DFT results

Calculations on ordered GaTe₀.₅Se₀.₅ in R3m with SevenNet-0+D3(BJ) (machine-learned potential) yield an average volume per atom of 27 A^3/atom.
With PBEsol, we obtain for Y₃Si₂I in P-3m1 an average volume per atom of 26 A^3/atom.
With r2SCAN, we obtain for AuYS2 in P3m1 an average volume per atom of 24 A^3/atom.
With SevenNet-0 (machine-learned potential), we obtain for SnSi₃CGe₃ in Cm an average volume per atom of 20 A^3/atom.
With PET-OMAD-S (machine-learned potential), we obtain for TaN in I41md an average volume per atom of 11 A^3/atom. In the lab, TaN (P6/mmm) shows a volume of 11.31 Å³/atom (diffraction).
Calculations on ZnCuS₂ in P3m1 with PBE yield an average volume per atom of 19 A^3/atom.
With PBEsol, we obtain for ordered Sc₀.₅Al₀.₅N in I4₁/amd an average volume per atom of 10 A^3/atom.
With PET-MAD-S 1.6 (machine-learned potential), we obtain for InAlGaAs3 in C2221 an average volume per atom of 25 A^3/atom.
Calculations on TiCoCa₃O₆ in R-3c with PBEsol yield an average volume per atom of 12 A^3/atom.
Calculations on Na₂K₂OICl in I4mm with MACE-MPA-0 (machine-learned potential) yield an average volume per atom of 29 A^3/atom.
With MACE-MPA-0 (machine-learned potential), we obtain for ordered Zn₀.₅Cd₀.₅In₂S₄ in F-43m an average volume per atom of 23 A^3/atom.
With PET-OMat-S (machine-learned potential), we obtain for alpha-NaS in P-62m an average volume per atom of 23 A^3/atom. In the lab, NaS (R-3m) shows a volume of 26.23 Å³/atom (diffraction).